formula  symmetry  system  method  remark  result  observed
BeGeN2  Pna2_1, No. 33  -  DFT-r2SCAN  -  maximum eigenvalue of the hole effective-mass tensor 1.87 m0; energy separation to the next band at the valence band maximum 0.06 eV; minimum energy separation to the next conduction band for states near the CBM 1.36 eV; minimum VB1–VB2 splitting over states near the VBM 0.00 eV  -
palladium tetrafluoride (PdF4)  Fdd2, No. 43  -  DFT-r2SCAN  -  net spin moment 0.00 μB per atom  -
ZnGeCl4  P2_1/m, No. 11  -  r2SCAN+D4  -  crystallographic density Dx 2.79 g/cm³  -
CaLuC4  C2/m  -  DFT-r2SCAN  -  photon-energy span of the optically clear window above the lowest-lying plasmon mode 1.09 eV; spectral bandwidth of optical hyperbolicity 0.56 eV; CIELAB chroma 64; CIE L* 77; a* 5; b* (yellowness/blueness) 64  -
cesium platinum carbide (Cs2PtC2)  P-3m1, No. 164  -  r2SCAN+rVV10  -  E_form -0.16 eV atom⁻¹  -
lithium cadmium boride (Li4CdB4)  P-3m1, No. 164  -  DFT-r2SCAN  -  atomic volume 12.5 A^3/atom  -
AgCu2PSe4  Pmn2_1, No. 31  -  DFT-r2SCAN  -  atomic volume 21.8 A^3/atom  -
CaYPd4Au2 intermetallic  P4/mmm, No. 123  wavelength: 633, thickness: 10  r2SCAN, from the optical spectrum  -  ωp,intra 4.36 eV  -
sodium rhenium nitride (NaReN2)  P6_3/mmc, No. 194  -  DFT-HSE06  -  calculated VBM–CBM gap 0.70 eV  -
wurtz-kesterite Li2ZnGeSe4  -  -  r2SCAN+rVV10  -  crystallographic density Dx 4.21 g/cm³; E_hull (compound itself excluded from the hull) -19 meV/atom; cohesive energy Ec 3.37 eV atom⁻¹  density = 4.193 g/cm³ (monoclinic, calculated from X-ray cell)
La10Dy2Al3Sn intermetallic  Pmm2, No. 25  -  DFT-r2SCAN  4f moments left out  net spin moment 0.00 μB per atom  -
lutetium aluminum fluoride (LuAlF6)  C2/m, No. 12  -  DFT-r2SCAN  -  high-frequency relative permittivity 1.95; lowest zone-center optical phonon frequency -21 1/cm; frequency of the highest optical mode at the Γ point (LO–TO splitting included) 716 1/cm  -
Mg3PdPt2 intermetallic  P4/mmm, No. 123  -  DFT-PBEsol  -  electrical resistivity due to phonon scattering at 300 K along the least resistive direction 2.21 uOhm cm; electrical resistivity anisotropy ratio (max/min) 1.43; resistivity of a square wire of width 8 nm at 300 K 11.6 uOhm cm  -
LiSiBO4  I-4, No. 82  -  DFT-r2SCAN  -  atomic volume 9.4 A^3/atom  volume = 9.29 Å³/atom (diffraction)
Nb2BC  Cmcm, No. 63  -  DFT-PBE  -  net spin moment 0.00 μB per atom  -
cesium sodium gallium phosphide (Cs2NaGaP2)  Ibam, No. 72  -  r2SCAN+rVV10  -  calculated VBM–CBM gap 1.68 eV  -